First-principles data

When NiPtZr2 (P4/mmm) is calculated with PBEsol, the mean atomic volume is 17.1 Å³ per atom.
We ran PBE on MnPd2Sb (P4/mmm) (P4/mmm order with 67% unlike pairs) and found that its mass density is 9.585 g cm⁻³ and its avg. NN distance rNN is 2.851 Å.
When Bi2MnTe4 (R-3m) (+4.5% uniaxial strain along [11-20], other dimensions held) is calculated with PBE+D3(BJ) (remark: not the ground state), the computed band-gap energy is 0.39 eV. When unstrained Bi2MnTe4 (R-3m) is measured, the band gap is 0.17 eV (single crystal, 30 K, infrared interband onset).
When K2NbO6Ta (Amm2) (-0.75% biaxial strain in the (001) plane) is calculated with PBEsol, the lowest optical phonon frequency at Γ (imaginary shown as negative) is -51.94 cm^-1, the mean electronic dielectric constant ε∞ is 5.572 and the direction-averaged n(0) is 2.360. As measured, KTa0.5Nb0.5O3 (alloy) has a refractive index of 2.275 (film, at 488 nm).
We ran rev-vdW-DF2 on MgO4Sn3 (P4mm) and found that its effective mass of electrons is 0.49 m_e.
When BLiS2 (P3m1) (-1% uniaxial strain along [0001]) is calculated with LDA, the lowest optical phonon frequency at Γ (imaginary shown as negative) is 121.9 cm^-1, the mean electronic dielectric constant ε∞ is 6.363 and the direction-averaged n(0) is 2.522.
When cubic CsSnI3 (Pm-3m) is calculated with PBEsol, the modulus of rigidity (Hill average) is 8.31 GPa, the VRH-averaged elastic modulus E is 21.64 GPa, the stiffness matrix element C11 is 45.02 GPa, the stiffness matrix element C12 is 4.76 GPa, the stiffness matrix element C44 is 4.15 GPa and the Poisson's ratio (Hill) is 0.302.
When CdI2-type Cl2Fe (-1% biaxial strain in the (0001) plane) is calculated with rev-vdW-DF2, the mean atomic volume is 20.0 Å³ per atom. In the lab, unstrained Cl2Fe (R-3m) shows a volume of 21.91 Å³/atom (diffraction).
We ran PBE on a free-standing 2D crystal of HSi3 (+2% biaxial strain in its plane) and found that its computed direct band gap is 1.157 eV.
We ran PET-OMat-S (machine-learned potential) on HgS6Zn5 (Pm) and found that its mean atomic volume is 21.2 Å³ per atom.
When As2GaIn3P2 (Cm) is calculated with PBEsol, the shortest P nearest-neighbour distance is 2.377 Å and the longest P bond length in the first coordination shell is 2.562 Å.
We ran PBEsol on InAl2P3 (I-4m2) and found that its bulk elastic modulus is 80 GPa.
We ran MACE-MPA-0 (machine-learned potential) on rutile SnO2 (P42/mnm) (+1% biaxial strain in the (001) plane) (remark: without LO-TO splitting) and found that its maximum zone-center phonon frequency (no LO-TO splitting) is 690 cm^-1. In the lab, unstrained SnO2 (rutile, P42/mnm) shows a highest zone-centre phonon of 779.2 cm⁻¹ (powder, Raman).
We ran PBE on HfO8Ti2Zr (Cm) (remark: doubtful: the cell may not be fully relaxed) and found that its mean atomic volume is 13.0 Å³ per atom.
When AgAl3Ni (P3m1) is calculated with r2SCAN+rVV10, the density of states within about 0.4 eV of the Fermi energy is 0.209 states/eV per atom.
We ran HSE06@PBE on C3PbSi2 (P3m1) and found that its computed band-gap energy is 1.19 eV.
We ran PBEsol on chalcopyrite CuGaTe2 (I-42d) (on the lattice of CuAlTe2) and found that its computed band-gap energy is 0.33 eV. Experiment gives unstrained CuGaTe2 (chalcopyrite, I-42d) a band gap of 1.23 eV.
When C2NbTa (Cm) is calculated with r2SCAN (remark: doubtful: it includes the strain energy of another functional's geometry), the ΔHf is -0.72 eV atom⁻¹.
When Al3AsGa3P5 (P3m1) (+1% biaxial strain in the (0001) plane, other dimensions held) is calculated with HSE06@PBE, the computed band-gap energy is 2.02 eV.
We ran HSE06@PBE on Hf3Se10Zr2 (P-3m1) (-0.5% biaxial strain in the (0001) plane) and found that its computed band-gap energy is 0.93 eV.
We ran r2SCAN on ClCsI5RbSn (Imm2) and found that its ΔHf is -1.28 eV atom⁻¹.
When As2SSeTh2 (P21/m) (at 3 GPa) is calculated with r2SCAN, the mean atomic volume is 22.8 Å³ per atom.
When a free-standing 2D crystal of Br2Mn (+0.5% biaxial strain in its plane) is calculated with MACE-MPA-0 (machine-learned potential), the lowest optical phonon frequency at Γ (imaginary shown as negative) is 70.66 cm^-1.
We ran PET-OMat-S (machine-learned potential) on PtS2SiZn3 (R-3m) and found that its mean atomic volume is 18.1 Å³ per atom.
We ran PET-MAD-S 1.6+D3(BJ) (machine-learned potential) on AlGaP2 (R3m) and found that its mean atomic volume is 20.1 Å³ per atom.
When PbSi2S (Cm) (at 1.5 GPa) is calculated with rev-vdW-DF2, the mass density is 5.614 g cm⁻³, the avg. NN distance rNN is 2.414 Å, the shortest Si nearest-neighbour distance is 2.179 Å, the longest Si bond length in the first coordination shell is 3.253 Å and the volume change is -11.66 %.
We ran MACE-MPA-0 (machine-learned potential) on NaMn2InTe4 (I-42m) (remark: without LO-TO splitting) and found that its maximum zone-center phonon frequency (no LO-TO splitting) is 171 cm^-1.
When rutile F2Mn is calculated with WC, the highest spin moment of any atom is 4.272 Bohr magnetons. Experiment gives it an ordered moment of 5 μB (rutile, for Mn).
When NbP (P-6m2) is calculated with vdW-DF-C09, the lowest optical phonon frequency at Γ (imaginary shown as negative) is 341.6 cm^-1.
When MoO6W (Amm2) (at 1.5 GPa) is calculated with PBE, the lowest optical phonon frequency at Γ (imaginary shown as negative) is 74.80 cm^-1, the mean electronic dielectric constant ε∞ is 5.817 and the direction-averaged n(0) is 2.412.
When FeO6Pb2Ta (P4/mmm) (+5.4% shear strain between [110] and [001]) is calculated with PBE+U (remark: not the ground state), the computed band-gap energy is 0.44 eV.
When Se4SiSn (Cmmm) is calculated with MACE-MPA-0 (machine-learned potential) (remark: without LO-TO splitting), the maximum zone-center phonon frequency (no LO-TO splitting) is 250 cm^-1.